Simulation summary

We ran optPBE-vdW on In_{Co}^0 in Co1 In1 S3 Ti1 (P2_1/m) (36 atoms/cell) and found that its mean density of states in a window of roughly ±0.4 eV centred on EF is 0.384 states/eV per atom, its spin polarization near the Fermi level is -29.79 %, its total spin magnetic moment of the cell is 6.662 μB and its largest local spin magnetic moment μ_spin is 1.320 μB.

When Ga substituting for Sn in NiAs-type SnCu (P63/mmc) (1 in 16) is calculated with PBEsol, the mean density of states in a window of roughly ±0.4 eV centred on EF is 0.292 states/eV per atom.

When a neutral Bi interstitial in Sr8ZnBi5 (I-4) (28-atom cell) is calculated with optPBE-vdW (remark: doubtful: a label or description may not fit the structure that was computed), the mean density of states in a window of roughly ±0.4 eV centred on EF is 0.252 states/eV per atom.

We ran MVS on Va_{Ag}^0 (site 6 of 6) in Ag10 Ba1 Zn2 (P-1) (26 atoms/cell) and found that its mean density of states in a window of roughly ±0.4 eV centred on EF is 0.334 states/eV per atom.

We ran optB88-vdW on Mg2 Rh2 Si1 (P4/mbm) and found that its mean density of states in a window of roughly ±0.4 eV centred on EF is 0.402 states/eV per atom.

We ran r2SCAN+D3(BJ)-ATM on N_{O} (next to 2 Ir) in Ca2 Ir2 O7 (I4_1/amd) (substitution level 1/28) and found that its mean density of states in a window of roughly ±0.4 eV centred on EF is 0.590 states/eV per atom.

We ran r2SCAN+SOC on S substituting for B in YRh3B2 (P6/mmm) (1 in 12) and found that its mean density of states in a window of roughly ±0.4 eV centred on EF is 0.335 states/eV per atom.

We ran HISS on H_{i}^0 in Mg6 Y2 Zr1 (P6/mmm) (27 atoms/cell) and found that its mean density of states in a window of roughly ±0.4 eV centred on EF is 0.592 states/eV per atom.

We ran HSE06 on Ni substituting for Ge in A15 Mo3Ge (Pm-3n) (1 in 8) and found that its mean density of states in a window of roughly ±0.4 eV centred on EF is 0.396 states/eV per atom.

We ran BLYP on Li_{Cu} (site 9 of 10) in Ag1 Cu19 (P-1) (substitution level 1/38) and found that its mean density of states in a window of roughly ±0.4 eV centred on EF is 0.276 states/eV per atom.

When Li_{Ag} in Ag2 Al5 Sr1 (Immm) (substitution level 1/8) is calculated with PBEsol, the mean density of states in a window of roughly ±0.4 eV centred on EF is 0.297 states/eV per atom.

We ran LDA on Va_{Y}^0 (next to 3 S and 3 Se) in S3 Se2 Y6 (P-1) (33 atoms/cell) and found that its mean density of states in a window of roughly ±0.4 eV centred on EF is 0.595 states/eV per atom.

When a neutral Co-on-Ru antisite in MnRuCoSi (F-43m) (32-atom cell) is calculated with r2SCAN, the mean density of states in a window of roughly ±0.4 eV centred on EF is 0.506 states/eV per atom, the spin polarization near the Fermi level is 72.87 %, the total spin magnetic moment of the cell is 33.27 μB and the largest local spin magnetic moment μ_spin is 3.257 μB.

When Ta_{Sc} in Rh9 Sc2 W1 (P4/mmm) (substitution level 1/8) is calculated with r2SCAN+SOC, the mean density of states in a window of roughly ±0.4 eV centred on EF is 0.796 states/eV per atom.

When Si2 Ti1 V2 W1 (Pm) is calculated with PBEsol, the mean density of states in a window of roughly ±0.4 eV centred on EF is 0.716 states/eV per atom, the polycrystalline shear modulus in the Voigt-Reuss-Hill approximation is 62.93 GPa, the aggregate Young's modulus Y (VRH) is 170.4 GPa, the Poisson's ratio from the Hill-averaged bulk and shear moduli is 0.354, the polycrystalline longitudinal sound velocity is 5.951 km s⁻¹ and the transverse sound velocity vt of the polycrystalline aggregate is 2.828 km s⁻¹.

We ran LDA on Al15 Ca2 Cu8 Pb1 (C2) and found that its mean density of states in a window of roughly ±0.4 eV centred on EF is 0.260 states/eV per atom.

Measurements on MnSb2 (Pnnm) find an ordered moment of 2.7 μB (for Mn, 4 K, powder neutron diffraction). When MnSb2 (manganese diantimonide) (Pa-3) is calculated with r2SCAN, the mean density of states in a window of roughly ±0.4 eV centred on EF is 0.373 states/eV per atom, the spin polarization near the Fermi level is 12.30 % and the largest local spin magnetic moment μ_spin is 3.663 μB.

We ran PBEsol on Co_{Ge} in D019 Fe3Ge (P6_3/mmc) (substitution level 1/6) and found that its mean density of states in a window of roughly ±0.4 eV centred on EF is 1.115 states/eV per atom, its spin polarization near the Fermi level is 1.32 % and its largest local spin magnetic moment μ_spin is 2.059 μB.

When Pd_{Rh} in Ag1 Rh2 Sr6 (P-31m) (doped with 25% palladium) is calculated with SOGGA, the mean density of states in a window of roughly ±0.4 eV centred on EF is 0.587 states/eV per atom.

When Sr3CaZn2 (P4/mmm) is calculated with PBEsol, the mean density of states in a window of roughly ±0.4 eV centred on EF is 0.875 states/eV per atom.

We ran HSE06 on a neutral Nb-on-Ge antisite in Ti3Nb2Ge3 (P63/mcm) (32-atom cell) and found that its mean density of states in a window of roughly ±0.4 eV centred on EF is 0.505 states/eV per atom.

When a neutral Al vacancy (next to 8 Al and 4 Mo) in Mo2RuAl5 (P4/mmm) (32-atom cell) is calculated with HSE06, the mean density of states in a window of roughly ±0.4 eV centred on EF is 0.488 states/eV per atom.

When Se substituting for As in In2AlN2As (P3m1) (1 in 4) is calculated with r2SCAN+SOC, the mean density of states in a window of roughly ±0.4 eV centred on EF is 0.064 states/eV per atom.

When Nb substituting for Mo (next to 4 Mo, 2 Ta and 2 W) in Ta2W3Mo3 (Pmm2) (1 in 12) is calculated with PBEsol, the mean density of states in a window of roughly ±0.4 eV centred on EF is 0.477 states/eV per atom.